Simulation summary

formula; symmetry; case; method; remark; result; measured
LaY4Ag; P4/mmm; -; SevenNet-0 (machine-learned potential); -; enthalpy of formation -0.1 eV per atom; -
monoclinic Al₂InSc₂N₅; C2/m, #12; biaxial ε∥ = +2%, (001) plane; DFT (r2SCAN); -; calculated lowest direct bandgap 2.362 eV; -
rhombohedral Al₄InPAs₄; R3m, #160; -0.75% [0001] uniaxial strain; SevenNet-l3i5 (machine-learned potential); -; "E(ε) − E(0) 0.415 meV atom⁻¹; axial stress under uniaxial loading (tensile positive) -0.740 GPa"; -
Sr4HfGe3O12; P-1; -; hybrid DFT (HSE06); -; calculated lowest direct bandgap 4.029 eV; -
A15 Nb₃Ge; -; under uniaxial strain of +3% in the [001] direction, other dimensions fixed; DFT (r2SCAN); -; "⟨dNN⟩ 2.634 Å; smallest first-neighbour distance of niobium 2.495 Å; distance from niobium to the furthest atom in its first coordination sphere 3.247 Å"; -
tetragonal ZnNaBN₂; I4̄m2, #119; -; hybrid DFT (HSE06); -; calculated bandgap energy 2.6 eV; -
trigonal La₂S₃; P3̄m1, #164; -; r²SCAN+D3(BJ); without LO-TO splitting; highest phonon wavenumber at q = 0 (without LO–TO splitting) 270 1/cm; -
tetragonal Pb₂Ni₂BaO₇; I4/mmm, #139; cell parameters taken from BaNi₂Sn₂O₇; HISS; doubtful; calculated bandgap energy 1.8 eV; -
tetragonal Al₂PdFe; P4/mmm, #123; -; hybrid DFT (HSE06); -; "electronic density of states near the Fermi level (within about 0.2 eV) 0.170 states/eV per atom; mean magnitude of the group velocity on the Fermi surface 7.723 10⁵ m/s; Hill shear modulus 107.4 GPa; Young's modulus (Voigt–Reuss–Hill average) 269.9 GPa; c11 302.9 GPa; c12 145.2 GPa"; -
triclinic Sn₂CdMgP₂As₂; P1, #1; -1.5% [100] uniaxial strain; DFT (r2SCAN); -; wavenumber of the lowest-lying optical phonon at the Brillouin zone centre (negative if imaginary) 60.91 1/cm; -
orthorhombic Zn₇S₆Te; Imm2, #44; -; DFT (PBEsol); -; V/N 20 A^3/atom; -
tetragonal Zn₄S₃Se; P4̄m2, #115; -; r²SCAN+D4+SOC; -; V/N 20 A^3/atom; -
tetragonal BeSe; P4/nmm, #129; -1% [100] uniaxial strain; r²SCAN+D3(BJ); -; wavenumber of the lowest-lying optical phonon at the Brillouin zone centre (negative if imaginary) 138.3 1/cm; -
monoclinic Cd₃Zn₂SeS₄; Cm, #8; -; DFT (PBEsol); -; wavenumber of the lowest-lying optical phonon at the Brillouin zone centre (negative if imaginary) 45.99 1/cm; -
tetragonal CdK₂SiS₄; I4̄2m, #121; -; PET-OMAD-S (machine-learned potential); without LO-TO splitting; highest phonon wavenumber at q = 0 (without LO–TO splitting) 485 1/cm; -
CoFePt2; I-4m2; -; PET-OMat-S (machine-learned potential); not the ground state; V/N 14 A^3/atom; -
tetragonal NbHfO₄; I4̄m2, #119; external pressure of 8 GPa; DFT (r2SCAN); -; "a-axis lattice constant 3.969 Å; c-axis lattice parameter 9.910 Å; D_calc 7.136 g/cm^3; ⟨dNN⟩ 2.024 Å; smallest first-neighbour distance of hafnium 2.030 Å; distance from hafnium to the furthest atom in its first coordination sphere 2.111 Å"; -
monoclinic InSb₃STeSe₄; Cm, #8; -; optB88-vdW; doubtful: it includes the strain energy of another functional's geometry; enthalpy of formation -0.3 eV per atom; -
tetragonal Sb₃O₄Br; P4/mmm, #123; -; mTASK; -; "direction-averaged hole mass mh (harmonic mean) 1.313 mₑ; median photon energy of the optical transitions 6.894 eV"; -
tetragonal Bi₂O₂Se; I4/mmm, #139; +1% [001] uniaxial strain; DFT (r2SCAN); -; calculated bandgap energy 0.9 eV; -
cubic BiNiHf; F4̄3m, #216; biaxially strained by +3% in the (110) plane, cell otherwise fixed; DFT (r2SCAN); -; wavenumber of the lowest-lying optical phonon at the Brillouin zone centre (negative if imaginary) 113.3 1/cm; -
tetragonal InLiS₂; I4/mcm, #140; -; r²SCAN+rVV10; doubtful: it includes the strain energy of another functional's geometry; enthalpy of formation -1.0 eV per atom; -
Ba2RuH6; Fm-3m; -; TPSSh; -; V/N 14 A^3/atom; -
YScSe2; R3m; -; r²SCAN+SOC; -; enthalpy of formation -1.9 eV per atom; -
In2PtAg; P4/mmm; -; rev-vdW-DF2; -; electronic density of states near the Fermi level (within about 0.2 eV) 0.286 states/eV per atom; -
LiNbO3-type TiMgO₃; R3c, #161; -1.5% [0001] uniaxial strain; PET-OMAD-S (machine-learned potential); -; V/N 10 A^3/atom; unstrained TiMgO3 (R-3): volume 10.26 Å³/atom (diffraction)
orthorhombic TiInF₅; Imm2, #44; -; mTASK; -; calculated lowest direct bandgap 2.974 eV; -
monoclinic CdAg₂GeS₂Te₂; C2, #5; -; MACE-MPA-0 (machine-learned potential); -; enthalpy of formation -0.3 eV per atom; -
tetragonal AlIn₂NAs₂; I4̄m2, #119; -; DFT (PBEsol); -; compression modulus 79 GPa; -
cubic GaCuLaSc; F4̄3m, #216; -; DFT (PBEsol); -; V/N 21 A^3/atom; -
rhombohedral Al₂CuRu; R3m, #160; -; DFT (PBEsol); -; "wavenumber of the lowest-lying optical phonon at the Brillouin zone centre (negative if imaginary) 100.2 1/cm; phonon contribution to the basal-plane electrical resistivity at 300 K 30.20 μΩ·cm; phonon contribution to the c-axis resistivity at 300 K 16.41 μΩ·cm; electron-phonon coupling parameter 0.607; 300 K electron mean free path 4.542 nm"; -
Cs2AuPbF6; Fm-3m; -; hybrid DFT (HSE06); without LO-TO splitting; highest phonon wavenumber at q = 0 (without LO–TO splitting) 267 1/cm; -